DFT results

* tetragonal scheelite BVO: CAM-B3LYP theoretical E_g 6.40 eV
* AuN2Te [No. 2]: optB88-vdW ΔE_f -0.03 eV atom⁻¹
* Hf2TiN2 [No. 166]: DFT-PBEsol lowest zone-center optical phonon frequency (negative if imaginary) 82.77 cm⁻¹
* Zn3S2Se [No. 156], +1.5% equibiaxial strain in (0001): DFT-PBEsol cell volume per atom 20.7 Å³/atom
* tantalum arsenide (TaAs) [No. 109], +4.5% shear, axes [001] and [110]: DFT-r2SCAN lowest zone-center optical phonon frequency (negative if imaginary) 124.6 cm⁻¹
* Sc3MgO [No. 221]: vdW-DF-C09 density of states N(E) averaged over approximately E_F ± 0.2 eV 0.537 states/eV per atom
* BaGa [No. 166], -1.5% [11-20] uniaxial strain: HISS cell volume per atom 39.1 Å³/atom
* strontium tungstate (SrWO4) [No. 88], lattice parameters set to BaWO4 values: DFT-r2SCAN lowest zone-center optical phonon frequency (negative if imaginary) 67.53 cm⁻¹, average ε_∞ 3.053, static refractive index n(0) averaged over directions 1.747, birefringence n_∥ − n_⊥ relative to the optic axis 0.000 [experiment: unstrained SrWO4 (I41/a): refractive index 1.8618 (at 589 nm, in the basal plane)]
* ilmenite-type sodium manganese trichloride: SCAN (remark: doubtful: it includes the strain energy of another functional's geometry) ΔE_f -1.79 eV atom⁻¹ [experiment: formation enthalpy -214.5 kcal/mol (298 K, solution calorimetry)]
* SnSe2O6 [No. 14], +2.4% (100) biaxial strain, out-of-plane dimension fixed: DFT-r2SCAN lowest zone-center optical phonon frequency (negative if imaginary) 37.45 cm⁻¹
* ordered W0.5Mo0.5Ge0.5Si1.5 [No. 38]: r2SCAN+SOC cell volume per atom 13.8 Å³/atom
* niobium (Nb) [No. 70], -0.75% equibiaxial strain in (010): DFT-HSE06 cell volume per atom 18.1 Å³/atom [experiment: unstrained Nb (Im-3m): volume 18.07 Å³/atom (diffraction)]
* TaMo4 [R-3m]: DFT-HSE06 (remark: without LO-TO splitting) top zone-centre optical mode 257 cm⁻¹
* Rh2Sn3Ge [Fmm2], on the lattice of Rh2InSn3: DFT-r2SCAN lowest zone-center optical phonon frequency (negative if imaginary) -32.72 cm⁻¹
* CsClF2 [Pnnm]: mTASK (remark: doubtful) hole eff. mass (directional harmonic avg.) 5.490 m₀
* Cu2HfBr6 [No. 148]: OFR2 theoretical E_g 1.57 eV
* LaZnSn2Si [I4mm], on the lattice of LaZnAl2Si: DFT-r2SCAN ⟨d_NN⟩ 2.549 angstrom, ⟨d_NN⟩ (Sn site, 4-fold coordination) 2.647 angstrom
* TiIr4Al5 [No. 123]: HSEsol theoretical E_g 0.00 eV
* In4PAsSb2 [Pmm2], +0.5% biaxial strain in the (001) plane: HSE03 theoretical minimum direct energy gap 0.178 eV
* SrTi2N3 [No. 71]: DFT-r2SCAN cell volume per atom 12.5 Å³/atom
* Mg2PtGaO6 [No. 146]: DFT-HSE06 cell volume per atom 10.1 Å³/atom
* Ir4NiSi2 [No. 166], +1.5% equibiaxial strain in (0001): DFT-PBEsol cell volume per atom 13.7 Å³/atom
* CaZn2P2 [No. 164], +3% equibiaxial strain in (0001): DFT-PBEsol unit cell dimension a 4.106 angstrom, c 6.619 angstrom, mass density 4.000 g cm⁻³, ⟨d_NN⟩ 2.559 angstrom, shortest center-to-vertex distance in the Zn coordination polyhedron 2.466 angstrom, maximum distance from Zn to its first-shell neighbors 2.482 angstrom [experiment: unstrained CaZn2P2 (CaAl2Si2 type, P-3m1): a = 4.038, c = 6.836 Å (X-ray diffraction)]
* BaIn2O4 [P21/m]: MACE-MPA-0 (machine-learned potential) G_VRH 36.84 GPa, Young's modulus (Voigt–Reuss–Hill average) 97.22 GPa, isotropic Poisson ratio (VRH) 0.320, longitudinal sound velocity v_l (polycrystalline) 4.712 km/s, polycrystalline shear wave velocity 2.426 km/s, Θ_D (elastic) 318.8 K
* V4CN3 [No. 35], lattice parameters set to Ta4CN3 values: WC density of states N(E) averaged over approximately E_F ± 0.2 eV 0.783 states/eV per atom
* K4Ca4BiAs3 [No. 107]: DFT-r2SCAN mass density 2.946 g cm⁻³, ⟨d_NN⟩ 3.115 angstrom, unit cell dimension a 7.328 angstrom, c 15.76 angstrom, mean interatomic distance between arsenic and its 5 nearest neighbouring atoms 3.045 angstrom, mean interatomic distance between bismuth and its 5 nearest neighbouring atoms 3.225 angstrom
* Sr4Cl3FAt4 [No. 121]: HSE06+D3 cell volume per atom 31.7 Å³/atom
* Pd4AuSn [No. 12], -0.75% [001] uniaxial strain: SOGGA cell volume per atom 15.5 Å³/atom
* YInS2 [No. 166]: DFT-PBEsol (remark: doubtful) conduction-band effective mass 0.89 m₀
* CrB-type nickel monoboride: DFT-PBEsol electron-phonon coupling constant λ 0.223, electronic mean free path at room temperature 11.80 nm
* Ba2Al7Si [P-4m2]: PET-OMat-S (machine-learned potential) B_0 52 GPa
* ε-indium monoselenide, +2.25% shear, axes [1-100] and [0001]: HSE06+D3 theoretical E_g 1.22 eV [experiment: unstrained InSe (P-6m2): band gap 1.31 eV (4 K, near-band-edge photoluminescence peak)]